First-principles data

[Stillinger-Weber (force field)] ordered CdS0.5Te0.5 (P3m1, no. 156): volume per atom = 29.1 A^3/atom
[GGA-PBEsol] orthorhombic CsPbBr3: volume per atom = 36.7 A^3/atom [experimental value: volume = 39.83 Å³/atom (diffraction)]
[optB88-vdW] 3R-TaS2 (R3m): volume per atom = 19.7 A^3/atom [experimental value: TaS2 (Fmm2): volume = 35.06 Å³/atom (diffraction)]
[EAM (force field)] TaW2Mo (C2/c, no. 15): volume per atom = 16.3 A^3/atom
[SevenNet-0+D3(BJ) (machine-learned potential)] α-quartz GeO2: volume per atom = 13.6 A^3/atom [experimental value: volume = 13.53 Å³/atom (diffraction)]
[DFT-LDA] AlB2-type ZrB2: volume per atom = 9.8 A^3/atom [experimental value: volume = 10.18 Å³/atom (diffraction)]
[MACE-MPA-0 (machine-learned potential)] Sr2ZrTiO6 (Amm2, no. 38): volume per atom = 13.8 A^3/atom
[GFN1-xTB (tight binding)] ordered InAs0.25P0.75 (Cm, no. 8): volume per atom = 26.9 A^3/atom
[rev-vdW-DF2] BP (P-6m2): volume per atom = 16.1 A^3/atom [experimental value: BP (F-43m): volume = 11.68 Å³/atom (diffraction)]
[r²SCAN] Lu3ScS4 (Pm-3m): volume per atom = 18.9 A^3/atom
[GGA-PBEsol] HfGeSiN4 (Cc): volume per atom = 11.4 A^3/atom
[PET-OMAD-S (machine-learned potential)] ordered GeS0.4Te0.6 (Cm, no. 8): volume per atom = 23.7 A^3/atom